DFT results

At the DFT (PBE) level, V2BAs [R-3m] shows a bulk modulus of 170 GPa.

At the r2SCAN meta-GGA level, VMo<sub>2</sub>C<sub>2</sub> [No. 12] shows a bulk modulus of 287 GPa.

According to r2SCAN meta-GGA, BaIr<sub>2</sub>Se<sub>4</sub> [No. 11] has a bulk modulus of 64 GPa.

As measured, EuTe (Fm-3m) has a bulk modulus of 40 GPa (298 K). At the r2SCAN meta-GGA level, europium(II) telluride [No. 221] shows a bulk modulus of 39 GPa.

At the r2SCAN meta-GGA level, Eu2Ir2Si [C2/c] shows a bulk modulus of 102 GPa.

Experimentally, CuAlS2 (chalcopyrite, I-42d) has a bulk modulus of 94 GPa. At the r2SCAN meta-GGA level, copper aluminum sulfide [No. 156] shows a bulk modulus of 99 GPa.

At the DFT (PBE) level, calcium lanthanum sulphide [No. 122] shows a bulk modulus of 63 GPa.

At the r2SCAN meta-GGA level, Mn<sub>2</sub>Be<sub>3</sub>Si [No. 194] shows a bulk modulus of 138 GPa.

According to r2SCAN meta-GGA, platinum monoboride [No. 194] has a bulk modulus of 275 GPa.

According to r2SCAN+U, cobalt blue (CoAl<sub>2</sub>O<sub>4</sub>) has a bulk modulus of 211 GPa.

According to r2SCAN+rVV10, tetragonal thallium indium selenide [No. 140] has a bulk modulus of 32 GPa.

Experiment gives MoB (I41/amd) a bulk modulus of 311 GPa (powder, angle-dispersive X-ray diffraction in a diamond anvil cell). According to r2SCAN meta-GGA, MoB [I41/amd] has a bulk modulus of 326 GPa.

According to r2SCAN meta-GGA, TaMnP [No. 62] has a bulk modulus of 201 GPa.

At the DFT (PBE) level, CrTiV<sub>3</sub>N<sub>5</sub> [No. 38] shows a bulk modulus of 322 GPa.

At the r2SCAN+rVV10 level, Sn<sub>2</sub>ClF<sub>7</sub> [No. 115] shows a bulk modulus of 31 GPa.

According to r2SCAN meta-GGA, CoNi<sub>3</sub>Ge<sub>3</sub>Sb [No. 6] has a bulk modulus of 142 GPa.